| Crystal | Symmetry | Case | Method | Volume per atom [Å³/atom] | expt. |
|---|---|---|---|---|---|
| orthorhombic Na<sub>3</sub>Li<sub>3</sub>TePo<sub>2</sub> | Imm2, No. 44 | +1.5% uniaxial strain along [001] | DFT-r2SCAN | 30 | - |
| tetragonal TiAu | P4/mmm, No. 123 | - | PBEsol+SOC | 16 | TiAu (Pm-3m): volume = 17.23 Å³/atom (diffraction) |
| trigonal LaAl<sub>2</sub>Si<sub>2</sub> | P-3m1, No. 164 | +1% biaxial strain in the (0001) plane | DFT-r2SCAN | 22 | - |
| rhombohedral CaZrN<sub>2</sub> | R-3m, No. 166 | at 3 GPa | PET-OMat-S (machine-learned potential) | 13 | - |
| tetragonal Cu<sub>2</sub>InAlS<sub>4</sub> | I-42m, No. 121 | - | DFT-HSE06 | 20 | - |
| SnGe6Si | P3m1 | - | r2SCAN-L | 24 | - |
| TaNbMo2P4 | Pmm2 | - | DFT-r2SCAN | 15 | - |
| cubic NbRuP | F-43m, No. 216 | - | DFT-HSE06 | 16 | - |